Task: estimate the PBEsol result for BaCdSn2Te4 [P2/m].
Answer: volume 33.0 Å³/atom

Task: estimate the HSE06 result for orthorhombic LaScPt2 [Amm2].
Answer: energy of formation -1.24 eV/atom

Task: estimate the PET-OMAD-S (machine-learned potential) result for tetragonal SrRh2Sn2 [I4/mmm].
Answer: shear modulus (Hill average) 34.51 GPa, Young's modulus (Hill average) 90.95 GPa, elastic constant C11 122.2 GPa, elastic constant C12 61.97 GPa, elastic constant C13 64.47 GPa and elastic constant C33 121.8 GPa

Q: What does PBEsol give for tetragonal YSbO4 [I41/amd]?
A: The shear modulus (Hill average) is 45.76 GPa, the Young's modulus (Hill average) is 122.8 GPa, the elastic constant C11 is 215.8 GPa, the elastic constant C12 is 55.91 GPa and the elastic constant C13 is 91.13 GPa.

Q: What does r2SCAN+rVV10+SOC give for monoclinic K2Pd2PtTe4 [C2/m]?
A: The energy of formation is -0.64 eV/atom.

Q: What does LDA give for tetragonal TiZr4Zn3 [P4/mmm]?
A: The density of states within about 0.2 eV of the Fermi level is 0.766 states/eV per atom.

Q: What does HSE06 give for tetragonal HfZn2Ge [P4/mmm]?
A: The volume is 16.4 Å³/atom.

Q: What does GLLB-SC give for BeCd5Te6 [R3]?
A: The mean electron mass is 0.11 m_e.

Task: estimate the LDA result for tetragonal TiCu2Al [P4/mmm].
Answer: density of states within about 0.2 eV of the Fermi level 0.818 states/eV per atom and mean Fermi velocity 3.343 10⁵ m/s

Task: estimate the HSEsol result for tetragonal Li2AgCu2 [I4/mmm].
Answer: volume 13.3 Å³/atom

Q: What does r²SCAN give for trigonal Cs3F2Br [P-3m1]?
A: The static permittivity is 7.6.

Task: estimate the PBEsol result for hexagonal K2HfH6 [P-62m] (+1.5% (0001) biaxial strain).
Answer: static permittivity 7.4

Q: What does r2SCAN+rVV10 give for monoclinic W2O2Cl3F3 [Pm]?
A: The volume is 20.2 Å³/atom.

Q: What does r²SCAN give for monoclinic Ni4MgSb [C2/m] (keeping the Ni4ZnSb lattice)?
A: The mean distance to the nearest neighbour is 2.547 Å and the mean distance from the Mg site to its 12 nearest neighbours is 2.606 Å.

Task: estimate the LDA result for TaPt [Cmcm].
Answer: volume 16.1 Å³/atom

Q: What does r²SCAN give for tetragonal ordered Mg0.4Cd0.6Te [I-4m2]?
A: The lattice constant a is 4.622 Å, the lattice constant c is 32.45 Å, the density is 4.905 g/cm³, the mean distance to the nearest neighbour is 2.815 Å, the shortest distance from Cd to its first shell of neighbours is 2.837 Å and the longest distance from Cd to its first shell of neighbours is 2.842 Å.

Task: estimate the r2SCAN+SOC result for orthorhombic Ta3MoRu4Au4 [Imm2] (remark: doubtful: it includes the strain energy of another functional's geometry).
Answer: energy of formation -0.11 eV/atom

Q: What does LDA give for monoclinic AgNCO [P21/m] (remark: doubtful: it relaxed to a cell whose proportions differ from the given one's by over 8%)?
A: The volume is 13.4 Å³/atom.
In the lab, it shows a volume of 14.89 Å³/atom (diffraction).

Task: estimate the PBEsol result for Y4CS2 [Cmmm].
Answer: phonon-limited resistivity at 300 K 30.5 μΩ cm

Q: What does r²SCAN give for SrIrCuZn [R3m] (-0.5% uniaxial strain along [1-100])?
A: The lattice constant a is 4.307 Å, the lattice constant c is 15.76 Å, the density is 8.013 g/cm³, the mean distance to the nearest neighbour is 2.601 Å, the shortest distance from Sr to its first shell of neighbours is 2.900 Å and the longest distance from Sr to its first shell of neighbours is 3.747 Å.

Q: What does PBEsol give for Sc2Te3 [Immm] (remark: doubtful: the k-points may have missed a band edge, or a crossing of bands)?
A: The mean linear thermal expansion coefficient at 300 K is 14.90 10⁻⁶/K and the mean Grüneisen parameter at 300 K is 1.133.

Task: estimate the HSE06 result for monoclinic LaYMo2N6 [Pm] (under uniaxial strain of -1.2% in the [001] direction).
Answer: calculated band gap 2.26 eV

Q: What does r²SCAN give for pyrite-type PtN2?
A: The lowest optical phonon at the zone centre (negative if imaginary) is 179.4 cm⁻¹, the mean electronic relative permittivity is 17.78, the long-wavelength refractive index (mean over directions) is 4.216 and the birefringence (extraordinary less ordinary index) is 0.000.

Task: estimate the r²SCAN result for trigonal InGa2PSb2 [P3m1] (external pressure of 6 GPa).
Answer: lattice constant a 4.138 Å, lattice constant c 10.32 Å, density 5.738 g/cm³, mean distance to the nearest neighbour 2.482 Å, shortest distance from Sb to its first shell of neighbours 2.557 Å and longest distance from Sb to its first shell of neighbours 2.718 Å